Benchmark for Rb2CdCl4 (I4/mmm)

Lattice constant a: calculated: PBEsol 5.179 Å; r2SCAN 5.22 Å | lab: 5.195 Å (single crystal, 295 K, single-crystal X-ray diffraction)
Lattice constant c: calculated: PBEsol 16 Å; r2SCAN 16.25 Å | lab: 16.13 Å (single crystal, 295 K, single-crystal X-ray diffraction)